Q: What does r²SCAN+rVV10 give for Fe3OCl5 in Cm, #8 (remark: the magnetic order is undecided)?
A: The magnetic moment per atom is 0.48 μB/atom.

Task: estimate the r2SCAN result for MoTcS2Br2 in Imm2.
Answer: mass per unit volume 5.47 g/cm³, ΔE vs. competing phases 74 meV per atom and cohesive energy of the solid 4.17 eV/atom

Task: estimate the r²SCAN+U result for CoTiNbO6 in R3, #146 (without spin polarization).
Answer: mass per unit volume 4.98 g/cm³

Task: estimate the r²SCAN+rVV10 with independent particles and HSE06's gap, at long wavelengths result for KScSe2 in R-3m, #166 (gap: HSE06, wavelength: 589, thickness: 500).
Answer: n(0) (IPA) 2.39 and zero-frequency birefringence at the independent-particle level 0.176

Q: What does r²SCAN+D4 give for C2S2Cl4 in P2_1/c, #14?
A: The formation energy is 0.00 eV/atom.

Task: estimate the r²SCAN+rVV10 result for potassium triniobate (KNb3O8) in Pmmn, #59.
Answer: mass per unit volume 4.02 g/cm³ and cohesive energy of the solid 6.54 eV/atom

Task: estimate the r²SCAN+rVV10 result for CuH4BO4Cl in P4/n, #85 (remark: the magnetic order is undecided).
Answer: largest atomic magnetic moment 0.74 μ_B, μ0M 0.00 T and energy change from FM to the most stable non-FM ordering 0.0 meV per magnetic atom

Task: estimate the r²SCAN+rVV10 result for Ag3Te4Cl in R3m, #160.
Answer: volume 31.9 Å^3/atom

Q: What does HSE06 give for TlBiF4 in I41/amd?
A: The theoretical energy gap is 4.48 eV.

Task: estimate the r2SCAN result for Nb2Mo2Co7Ga4 in P-421m.
Answer: volume 13.2 Å^3/atom

Task: estimate the r²SCAN+D4 result for HgBr4 in I4/m, #87.
Answer: formation energy -0.07 eV/atom

Task: estimate the r²SCAN+rVV10 result for Cs2Be2O3 in R-3m, #166.
Answer: mass per unit volume 4.28 g/cm³ and cohesive energy of the solid 4.85 eV/atom

Q: What does r2SCAN give for strontium tantalum oxynitride (SrTaO2N) in P4/mbm, #127?
A: The r2SCAN electronic dielectric constant is 7.52.

Q: What does HSE06 give for Zr2OSe3 in P-3m1, #164?
A: The theoretical direct band gap is 1.68 eV.

Task: estimate the r²SCAN+rVV10 result for TaSe2Cl2 in C2/m.
Answer: formation energy -1.10 eV/atom

Task: estimate the r2SCAN result for PbNiO3 in R3c.
Answer: magnetic moment per atom 0.00 μB/atom

Q: What does r2SCAN give for Cs2Ta4O11 in Imm2, #44?
A: The theoretical direct band gap is 3.49 eV.

Task: estimate the r2SCAN result for BiNbSiO6 in P312, #149.
Answer: volume 12.1 Å^3/atom

Q: What does r2SCAN give for LaMgAg in P-62m, #189?
A: The formation energy is -0.27 eV/atom.

Task: estimate the r²SCAN+U result for nickel(III) oxide (Ni2O3) in R-3, #148.
Answer: mass per unit volume 6.04 g/cm³ and ΔE vs. competing phases 29 meV per atom
Experimentally, Ni2O3 (phase not stated) has a density of 4.83 g/cm³.

Q: What does r2SCAN give for PrZn in Pm-3m?
A: The volume is 25.3 Å^3/atom.
In the lab, it shows a volume of 24.72 Å³/atom (diffraction).

Q: What does HSE06 give for barium hexafluorogermanate (BaGeF6) in R-3, #148?
A: The formation energy is -3.21 eV/atom.

Q: What does r²SCAN+rVV10 give for NbSiCl8 in P-1, #2?
A: The mass per unit volume is 2.55 g/cm³, the ΔE vs. competing phases is 12 meV per atom and the cohesive energy of the solid is 3.76 eV/atom.

Q: What does DD-r²SCANH with spin-orbit coupling give for YLF (LiYF4) in I4_1/a, #88?
A: The theoretical energy gap is 13.62 eV.
In the lab, LiYF4 (I41/a) shows a band gap of 10.3 eV (scheelite, single crystal).